cubic SrVO₃ was studied in r2SCAN meta-GGA, where its shear modulus equals 114 GPa and its Young's modulus equals 288 GPa. Experimentally, SrVO3 (Pm-3m) has a shear modulus of 90 GPa and a Young's modulus of 224 GPa.

Within r2SCAN meta-GGA, trigonal Nb₃C₂N (P-3m1) is found to have a formation energy of -0.8 eV per atom.